Simulation summary

| Formula | Symmetry | Case | experimental value | Functional | Result |
|---|---|---|---|---|---|
| NiAl8Ge | P4/mmm | spin-orbit: if heavy | - | DFT (r2SCAN) | logarithmic mean energy of the phonons that couple in r2SCAN, with any correction for spin-orbit coupling 17.9 meV; London penetration depth without defects in r2SCAN, with any correction for spin-orbit coupling 33 nm; coherence length without defects in r2SCAN, with any correction for spin-orbit coupling 757 nm; spread of the superconducting gap over the Fermi surface in r2SCAN, with any correction for spin-orbit coupling 64 %; product of λ and the phonons' mean square energy in r2SCAN, with any correction for spin-orbit coupling 281 meV² |
| CrAl3S6 | R3 | - | - | DFT (r2SCAN) | net magnetic moment 0.00 μB/atom |
| PdPt2P6 | P21/c | - | - | r2SCAN+rVV10 | formation energy -0.68 eV/atom |
| TaTiSbO6 | C2 | (11-1) slab | - | DFT (r2SCAN) | surface energy 0.95 J/m2 |
| Ti2ZnN3 | R3m | - | - | r2SCAN, harmonic | lowest optical phonon at Γ (negative if imaginary) by r2SCAN 93 cm⁻¹; highest phonon at Γ without the LO shift by r2SCAN 743 cm⁻¹; lowest phonon among the waves that double the cell (negative if imaginary) by r2SCAN 46 cm⁻¹; most imaginary phonon (negative, or 0 if there is none) by r2SCAN 0 cm⁻¹; top of the phonon spectrum by r2SCAN 744 cm⁻¹; mean phonon frequency by r2SCAN 357 cm⁻¹ |
| Ga3In4N7 | P31 | temperature: 600, bands: hse06, carriers: holes, doping: 19 | - | AMSET without the carriers' screening of phonons (r2SCAN's bands fitted to HSE06's, with spin-orbit coupling) | Seebeck coefficient with 10¹⁹ holes per cm³ at 600 K by AMSET 480 μV/K; peak power factor with holes at 600 K by AMSET 19.9 μW/(cm K²); peak power factor with holes at 600 K by AMSET along the best axis 22.4 μW/(cm K²); ratio of the best axis's peak power factor with holes at 600 K by AMSET to the worst axis's at that doping 1.2; peak figure of merit with holes at 600 K for an assumed lattice 0.85 |
| GaHgCsTe3 | C2/c | - | - | hybrid DFT (HSE06) | theoretical band gap 1.70 eV |
| SnHgLi2Te4 | I-42m | temperature: 300 | - | derived from AMSET without the carriers' screening of phonons (r2SCAN's bands fitted to HSE06's, with spin-orbit coupling), and from the phonons' Boltzmann equation (r2SCAN+rVV10) | peak figure of merit with electrons at 600 K for the lattice scaled from 300 K 0.73 |
| Pt3Ge2 | Cmcm | - | - | r2SCAN, intrinsic part, bands filled at 300 K | spin Hall conductivity in r2SCAN 469 ħ/e S/cm; spin Hall conductivity in r2SCAN with the spin along its own flow 116 ħ/e S/cm |
| Mn2Sb2O7 | P31 | temperature: 300 | - | Boltzmann equation in r2SCAN+U | mean width of the phonons, as a share of their frequency, in r2SCAN+U at 300 K 8.6 % |
| Zr2AlSc2MgN6 | C2/m | - | - | DFT (r2SCAN) | bulk modulus 222 GPa |
| Ge3SiO8 | Pmmm | temperature: 300, grain: 20 | - | Boltzmann equation in PET-MAD, on a structure that the potential relaxed and DFT didn't | mean lattice thermal conductivity in grains of 20 nm at 300 K by the Boltzmann equation in a learned potential 12.17 W/(m K) |
| SnGaNaO4 | Pnma | - | - | hybrid DFT (HSE06) | theoretical band gap 3.42 eV |
| alpha′-Ga2S3 | Cc | - | - | TASK | theoretical excess of the least direct gap over the band gap in TASK 0.00 eV |
| LiAlC2N4 | Pbcn | (001) slab | - | DFT (r2SCAN) | surface energy 0.61 J/m2 |
| Mn3Al2Si4 | Cmcm | - | - | DFT (r2SCAN) | bulk modulus 134 GPa |
| ZrOSe | P213 | - | - | r2SCAN with the gap of HSE06, with independent particles | highest principal refractive index at 532 nm 2.99 |
| Cd2MgPrCsS5 | P3m1 | carriers: electrons | - | a thermal average over PBEsol's bands (fitted to HSE06's) | electrons' conductivity mass on HSE06's bands 0.330 mₑ |
| Rh2Si | Fm-3m | - | - | DFT (r2SCAN) | shear modulus 54 GPa; Young's modulus 150 GPa |
| MoTe2 | R3m | - | MoTe2 (P63/mmc): volume = 24.96 Å³/atom (diffraction) | HSE06+D3 | volume 23.1 Å³/atom |
| Mg5Si3 | I4/mcm | (112) slab | - | DFT-PBEsol | surface energy 0.78 J/m2 |
| HgK2GeTe4 | I-42m | (100) slab | - | DFT (r2SCAN) | surface energy 0.21 J/m2 |
| ZnCa2C6 | P-3m1 | spin-orbit: if heavy | - | anisotropic Eliashberg theory in r2SCAN | superconducting temperature by anisotropic Eliashberg theory in r2SCAN, with any correction for spin-orbit coupling 0.2 K |
| Be2NiFe | P4/mmm | (210) slab | - | DFT (r2SCAN) | surface energy 2.85 J/m2 |